First-principles data

We ran PBEsol+DMFT on C2Fe2La in I4/mmm, no. 139 (+4.5% biaxial strain in the (001) plane) and found that its theoretical VBM–CBM gap is 0.0 eV.
When BeHg2Se2Te in Imm2, no. 44 is calculated with DFT-PBEsol (remark: doubtful: the gap is so narrow that the bands may be crossed or inverted), the theoretical VBM–CBM gap is 0.0 eV.
When bromellite (BeO) (+2% biaxial strain in the (10-10) plane) is calculated with PBEsol+D3, the theoretical VBM–CBM gap is 7.1 eV. As measured, unstrained BeO (wurtzite, P63mc) has a band gap of 10.6 eV.
We ran B3LYP on chalcopyrite CuGaSe2 and found that its theoretical VBM–CBM gap is 1.6 eV. Experimentally, CuGaSe2 (I-42d) has a band gap of 1.7 eV (experimental value quoted from Samanta).
We ran DFT-HSE06 on O5Ta2 in C2/m, no. 12 (at 9 GPa) and found that its theoretical VBM–CBM gap is 3.7 eV. As measured, O5Ta2 (phase not stated) at ambient pressure has a band gap of 3.9 eV.
We ran DFT-HSE06 on In2N5Sc2Y in Cm, no. 8 (+3% biaxial strain in the (001) plane) and found that its theoretical VBM–CBM gap is 2.3 eV.
When Ba2N4TiZr in P4mm, no. 99 (+2.4% biaxial strain in the (001) plane) is calculated with DFT-HSE06, the theoretical VBM–CBM gap is 2.0 eV.
When GeMgS4Zn in I-4, no. 82 (-2.4% uniaxial strain along [110]) is calculated with DFT-HSE06, the theoretical VBM–CBM gap is 3.5 eV.
We ran HSE12+SOC on AlAu2InTe4 in I-4, no. 82 (on the lattice of Ag2InAlTe4) and found that its theoretical VBM–CBM gap is 0.5 eV.
When CaRu2Sb2 in I4/mmm, no. 139 (on the lattice of LaRu2Sb2) is calculated with DFT-HSE06, the theoretical VBM–CBM gap is 0.0 eV.
When As4HgMgSi2 in I-4, no. 82 (on the lattice of MgHgSi2P4) is calculated with DFT-HSE06, the theoretical VBM–CBM gap is 1.9 eV.
We ran DD-r²SCANH on GeO8Sn3 in P-4m2, no. 115 (at 2.5 GPa) and found that its theoretical VBM–CBM gap is 4.2 eV.
When Cu2InGaSe2Te2 in C2 (-1.5% biaxial strain in the (001) plane) is calculated with rev-vdW-DF2, the theoretical VBM–CBM gap is 0.0 eV.
When RhSrZn in P4/nmm, no. 129 is calculated with DFT-HSE06, the theoretical VBM–CBM gap is 0.0 eV.
We ran DFT-HSE06 on α-SrSiO3 in C2/c (+0.8% biaxial strain in the (100) plane) and found that its theoretical VBM–CBM gap is 6.4 eV.
When AsB5P3Sb in R3m, no. 160 is calculated with r²SCAN+rVV10, the theoretical VBM–CBM gap is 0.3 eV.